Calculations on a (010) film of InI (~12 Å thick, outermost In replaced by K) with DFT-LDA yield a calculated smallest direct gap of 1.344 eV.
Calculations on rucklidgeite (Bi₂PbTe₄) with rVV10 yield a calculated smallest direct gap of 0.392 eV.
Calculations on 3R-MoS2 (space group R3m) with GGA-PBE yield a calculated smallest direct gap of 1.751 eV.
In the lab, bulk SnO2 (tetragonal, P42/mnm) shows a band gap of 3.6 eV. With HSE06@PBE, we obtain for a rutile SnO₂(110) slab (space group #136) (13.5 Å thin film) a calculated smallest direct gap of 2.375 eV.
With HSE06@PBE, we obtain for a Mg₂AsI(112̄0) slab (space group #160) (11.2 Å thin film) a calculated smallest direct gap of 1.959 eV.
Calculations on an ordered InP₀.₅As₀.₅(112̄0) slab (space group #156) (8.6 Å thin film) with WC yield a calculated smallest direct gap of 1.247 eV.
Calculations on AlCl3 (space group C2/m) with DFT-LDA yield a calculated smallest direct gap of 4.985 eV.
With HSE06@PBE, we obtain for a BaCO₃(001) slab (space group #62) (8.9 Å thin film) a calculated smallest direct gap of 4.894 eV.
With r²SCAN, we obtain for vacancy-ordered double perovskite Cs₂TeI₆ a calculated smallest direct gap of 1.803 eV.
Calculations on the (100) surface of Mg2SnO4 (space group Pbam) (13.0 Å film) with HSE yield a calculated smallest direct gap of 3.310 eV.
Calculations on an ordered Si₀.₅Ge₀.₅(112̄0) slab (space group #166) (H-terminated 3.9 Å slab) with HSE06@PBE yield a calculated smallest direct gap of 2.819 eV.
With PBE0@PBE, we obtain for an Al₂InP₃(112̄0) slab (space group #156) (6.0 Å thin film) a calculated smallest direct gap of 2.048 eV.
Calculations on an In₃P₂As(100) slab (space group #44) (4.2 Å thin film) with HSE06@PBE yield a calculated smallest direct gap of 2.327 eV.
When bulk Ga2O3 (β, C2/m) is measured, the smallest direct gap is 4.9 eV (ARPES). With PBE+D3, we obtain for a β-Ga₂O₃(100) slab (space group #12) (18.2 Å thin film) a calculated smallest direct gap of 1.996 eV.
As measured, GaSb (F-43m) has a band gap of 0.7 eV (zincblende, 300 K). Calculations on zinc-blende GaSb (space group F-43m) with GGA-PBEsol (remark: doubtful: the gap is so narrow that the bands may be crossed or inverted) yield a calculated smallest direct gap of 0.068 eV.
Calculations on a sheet of HfZrS4 (space group C2/m) (2 layers) with HSE06@PBE yield a calculated smallest direct gap of 2.135 eV.
Experimentally, bulk Sb2Se3 (orthorhombic, Pnma) has a smallest direct gap of 1.17 eV (298 K). With rev-vdW-DF2, we obtain for a sheet of orthorhombic Sb₂Se₃ (1-layer-thick film) a calculated smallest direct gap of 0.857 eV.
In experiments on bulk Cd2CaP2 (P-3m1), the band gap is 1.58 eV (powder, photoluminescence). Calculations on a Cd₂CaP₂(112̄0) slab (space group #164) (8.5 Å thin film) with HSE yield a calculated smallest direct gap of 1.382 eV.
When In0.25Ga0.75As (alloy, F-43m) is measured, the band gap is 1.18 eV (film, strained on GaAs, optical measurement). Calculations on an ordered In₀.₂₅Ga₀.₇₅As(010) slab (space group #8) (10.4 Å thin film) with revTPSS yield a calculated smallest direct gap of 1.068 eV.
When bulk In2O3 (cubic bixbyite, Ia-3) is measured, the band gap is 2.7 eV (single crystal, photoemission). Calculations on a corundum-type In₂O₃(0001) slab (7.3 Å thin film) with HSE06@PBE yield a calculated smallest direct gap of 3.052 eV.
With r2SCAN+rVV10, we obtain for a sheet of Sn₃S₂Se₄ (space group #8) (2 layers thick) a calculated smallest direct gap of 0.998 eV.
Calculations on a (001) film of HfO2 (about 8 Å thick) with GGA-PBE yield a calculated smallest direct gap of 3.207 eV.
With r²SCAN, we obtain for the (10-10) surface of NaBaP (space group P-62m) (20.4 Å film) a calculated smallest direct gap of 0.862 eV.
Calculations on the (010) surface of Pb6S5Se (space group C2/m) (12.6 Å film) with HSE06@PBE yield a calculated smallest direct gap of 1.446 eV.
Calculations on a Ge₂NPO(010) slab (space group #9) (9.3 Å thin film) with GGA-PBEsol yield a calculated smallest direct gap of 1.260 eV.
Experiment gives bulk BiSbSe2Te (tetradymite solid solution, R-3m) a band gap of 0.3 eV (77 K, scanning tunneling spectroscopy). Calculations on a sheet of BiSbSe2Te (space group R3m) (2 layers) with HSE yield a calculated smallest direct gap of 1.096 eV.
With HSE, we obtain for an ordered Ga₀.₂Al₀.₈P(112̄0) slab (space group #160) (3.9 Å thin film) a calculated smallest direct gap of 3.058 eV.
With GLLB-SC, we obtain for the (100) surface of BaZnAsF (space group P4/nmm) (4.2 Å film) a calculated smallest direct gap of 2.117 eV.
In experiments on bulk SnSe (orthorhombic, Pnma), the smallest direct gap is 1.2 eV (300 K). Calculations on a sheet of alpha-SnSe (3 layers thick) with GGA-PBEsol yield a calculated smallest direct gap of 0.926 eV.
As measured, InSe (P63/mmc) has a band gap of 1.28 eV. Calculations on β-InSe (space group #194) with r2SCANh+D4 yield a calculated smallest direct gap of 1.297 eV.
Calculations on In3GaTe2Se2 (space group C2) with HSE yield a calculated smallest direct gap of 0.720 eV.
Experimentally, bulk SiC (3C, F-43m) has a smallest direct gap of 5.8 eV (X5v-X1c critical point transition, assigned with band calculation, reflectivity). Calculations on a β-SiC(110) slab (H-terminated 6.2 Å slab) with HSE06@PBE yield a calculated smallest direct gap of 3.459 eV.